First-principles data

- trigonal ordered Sc0.5In0.25Al0.25N (P3m1, no. 156): PET-OMat-S (machine-learned potential) volume 13.9 Å³/atom
- hexagonal ordered W0.5Mo0.5S2 (P-6m2, no. 187), uniaxial strain ε = +0.5% along [0001]: PET-OMAD-S+D3(BJ) (machine-learned potential) volume 16.5 Å³/atom
- hexagonal GaInSe3 (P63/mmc, no. 194): DFT-r2SCAN volume 24.9 Å³/atom
- monoclinic Al4InScN6 (Cm, no. 8), -0.75% isotropic strain within the (010) plane: PET-MAD-S 1.6 (machine-learned potential) volume 11.6 Å³/atom
- rhombohedral ordered Sb1.5P1.5AsGa (R3m, no. 160): PET-OMat-S (machine-learned potential) volume 29.3 Å³/atom
- rhombohedral Fe2BiLaO6 (R3, no. 146), +0.8% isotropic strain within the (0001) plane: PET-OMat-S (machine-learned potential) volume 12.8 Å³/atom
- Sc2Ga2AlN5 (R3m): DFT-PBEsol volume 9.9 Å³/atom
- hexagonal ordered Hg0.5Zn0.5Se (P63mc, no. 186): MACE-MPA-0+D3(BJ) (machine-learned potential) volume 26.0 Å³/atom
- cubic AgNiPd2 (F-43m, no. 216), external pressure of 10 GPa: SevenNet-0 (machine-learned potential) volume 14.1 Å³/atom
- Ta2NbCrN4 (P3m1): PET-MAD-S 1.6 (machine-learned potential) volume 12.2 Å³/atom
- tetragonal TiBe12, +0.75% isotropic strain within the (100) plane: MACE-MPA-0 (machine-learned potential) volume 8.7 Å³/atom
- tetragonal WTeCrMoO12 (P4, no. 75): DFT-PBEsol volume 12.6 Å³/atom
- rhombohedral Sn2RbKO3 (R-3m, no. 166), +1.6% isotropic strain within the (0001) plane: DFT (LDA) volume 21.4 Å³/atom
- monoclinic Mg5PbS3Se3 (Cm, no. 8), external pressure of 2 GPa: DFT-PBEsol volume 24.8 Å³/atom
- cubic TaK2Cl6 (Fm-3m, no. 225): MACE-MPA-0 (machine-learned potential) volume 29.1 Å³/atom; vs experimental value: volume 27.72 Å³/atom (293 K, diffraction)
- wurtzite AlN, uniaxial strain ε = -1.2% along [0001]: SevenNet-0 (machine-learned potential) volume 10.6 Å³/atom; vs experimental value: unstrained AlN (P63mc): volume 10.43 Å³/atom (diffraction)